{"compound": "In3Al2P3As2", "space_group": "#160", "system": "at 3 GPa", "method": "PET-MAD-S 1.6 (machine-learned potential)", "remark": "without LO-TO splitting", "ω_max(Γ) [cm⁻¹]": 452}
{"compound": "LuCuSi", "space_group": "#194", "measured": "volume 17.33 Å³/atom (diffraction)", "method": "r2SCAN+SOC", "volume per atom [Å^3/atom]": 17.3}